DFT results

crystal, space group, system, method, remark, result, experimental value
ZnO (zinc oxide), "P4/nmm, no. 129", -, PBE+D3(BJ), -, lowest optical phonon at the zone centre (negative if imaginary) -199.4 cm⁻¹, -
KBr (potassium bromide), "F-43m, no. 216", -, GW (G0W0@PBEsol), -, calculated band gap 7.25 eV, "KBr (rock salt, Fm-3m): band gap 7.4 eV (mostly low-temperature values)"
Ni2La2I, "P-6m2, no. 187", -, PET-OMat-S (machine-learned potential), -, formation energy -0.76 eV/atom, -
cubic ZrO2, Fm-3m, -, GW (G0W0@PBE), -, calculated band gap 4.66 eV, "band gap 5.8 eV (cubic fluorite, indirect)"
CrWSn2S8, -, "sheet, +1.5% equibiaxial in-plane strain", PET-OMat-S (machine-learned potential), -, "energy relative to the unstrained cell 2.041 meV/atom; mean in-plane stress, positive in tension 0.821 N/m", -
Cs2K3LiO2Te, P-4m2, -, r2SCAN, -, volume 32.8 Å³/atom, -
CuKO, "F-43m, no. 216", -, WC, without LO-TO splitting, highest zone-center phonon frequency 316 cm-1, -
Mo4SeTe7, "Pm, no. 6", "(001) biaxial strain, ε∥ = -2.4%, ε⊥ = 0", SCAN, doubtful, hole mass (harmonic mean over directions) 0.740 m_e, -
GaLuO3, "P6_3/mmc, no. 194", under biaxial strain of +1% in the (0001) plane, PET-OMAD-S (machine-learned potential), -, lowest optical phonon at the zone centre (negative if imaginary) 69.74 cm⁻¹, -
Ru2CoPtSi8, R-3m, -, AM05, -, density of states within about 0.4 eV of the Fermi level 0.414 states/eV per atom, -
Fe2BaP2I2, "Immm, no. 71", -0.5% [100] uniaxial strain, MACE-MPA-0 (machine-learned potential), doubtful: it relaxed to a cell whose proportions differ from the given one's by over 8%, "energy relative to the unstrained cell 0.106 meV/atom; uniaxial stress, positive in tension -0.243 GPa", -
Ti2CrN3, P-3m1, +4.5% shear strain between [1-100] and [0001], r2SCAN, -, net magnetic moment 0.43 μB/atom, -
Co5Pt3Si8, "Cm, no. 8", -, PBE, -, volume 13.1 Å³/atom, -
Ga5As4Sb, "Cm, no. 8", -, MACE-MPA-0 (machine-learned potential), -, volume 24.8 Å³/atom, -
Mo2STe3, P3m1, -, rev-vdW-DF2, -, calculated band gap 0.24 eV, -
Nb2Hf3C5, "I4/mmm, no. 139", -, PBE, -, density 10.82 g/cm³; mean distance to the nearest neighbour 2.265 Å; lattice constant a 3.241 Å; lattice constant c 22.82 Å; mean distance from the Hf site to its 6 nearest neighbours 2.293 Å, -
Zn4S3O, "Cm, no. 8", -, PBEsol+D3, -, hole mass (harmonic mean over directions) 0.398 m_e, -
AuCu3-type In3Y, -, -, PET-OMat-S (machine-learned potential), -, volume 25.3 Å³/atom, volume 24.33 Å³/atom (diffraction)
Mg4GeSiO8, P3m1, "+3% biaxial strain in the (0001) plane, other dimensions held", PBEsol, -, calculated band gap 3.49 eV, -
CdGaYEr, "F-43m, no. 216", -, PBEsol, -, volume 23.5 Å³/atom, -
B2NP, P-3m1, -, TPSS, -, density of states within about 0.2 eV of the Fermi level 0.281 states/eV per atom; mean Fermi velocity 9.852 10⁵ m/s, -
PbCoNb, "F-43m, no. 216", under biaxial strain of +1.5% in the (110) plane, PBEsol, -, lowest optical phonon at the zone centre (negative if imaginary) 169.8 cm⁻¹, -
MoC (molybdenum monocarbide), "P6_3/mmc, no. 194", -, LDA, doubtful: it includes the strain energy of another functional's geometry, formation energy -0.07 eV/atom, MoC (phase not stated): formation enthalpy -28.5 kJ/mol (298.15 K)
InGaPAs, R3m, +0.75% uniaxial strain along [0001], PET-OMat-S (machine-learned potential), -, volume 25.3 Å³/atom, -